Computed values

crystal; symmetry; method; shear modulus G [GPa]; Young's modulus (Y) [GPa]; lateral contraction ratio ν; density [g cm⁻³]; bulk modulus B [GPa]; A^U; measured
C₁₄H₉Cu₂N₅S₂; P2₁; r2SCAN+rVV10; 9.0; 23.9; 0.33; 2.11; 20.3; 3.0; -
alpha-PbO2-type magnesium hydride; -; DFT (r2SCAN); 36.5; 88.3; 0.21; 1.47; 50.8; 0.19; "bulk modulus = 44 GPa (295 K); MgH2 (P42/mnm): density = 1.45 g/cm³"
Y₇Pd₂Se₂; Imm2; DFT (r2SCAN); 30.1; 77.8; 0.29; 5.81; 61.0; 0.47; -
Lu2Cu(SO4)2(TeO3)2; P-1; DFT (r2SCAN); 27.2; 69.0; 0.27; 5.38; 46.2; 1.4; -
Sc₃NiRu₂; P4/mmm; DFT (r2SCAN); 64.2; 167; 0.30; 6.82; 139; 0.42; -
SrAuAl₄Ge₂; R3̄m; DFT (r2SCAN); 45.5; 113; 0.25; 5.26; 73.8; 0.45; -
NiCuSn₄; P4/mmm; DFT (r2SCAN); 23.9; 65.4; 0.37; 7.84; 82.3; 0.78; -
Nb₄CuInC₂; P6̄m2; DFT (r2SCAN); 97.6; 248; 0.27; 8.03; 182; 0.03; -